* cubic Zn$_4$SeS$_3$ (P-43m, #215): DFT-r2SCAN volume 20.3 Å³/atom
* rhombohedral MgZrO$_3$ (R3c, #161): DFT-r2SCAN volume 11.5 Å³/atom
* monoclinic Cd$_2$Sn$_2$Sb$_3$N (C2, #5): DFT-r2SCAN volume 28.8 Å³/atom
* epsilon1-Cu$_3$Ge: r2SCAN+rVV10 volume 12.2 Å³/atom
* BaPbF4 (P4/mmm): DFT-r2SCAN volume 18.5 Å³/atom
* tetragonal SrAu$_2$Al$_2$ (I4/mmm, #139): DFT-r2SCAN volume 21.5 Å³/atom
* rhombohedral Y$_3$ScO$_6$ (R-3, #148): DFT-r2SCAN volume 14.1 Å³/atom
* monoclinic Fe$_2$Ni$_3$ (C2/m, #12): DFT-r2SCAN volume 11.1 Å³/atom
* YMnSi (Pnma): DFT-r2SCAN volume 19.2 Å³/atom
* tetragonal YFeSi (P4/nmm, #129): DFT-r2SCAN volume 18.5 Å³/atom
* La8Ge5S (I-4): DFT-r2SCAN volume 28.8 Å³/atom
* GaP: r2SCAN+rVV10 volume 20.1 Å³/atom; vs experimental value: volume 20.24 Å³/atom (diffraction)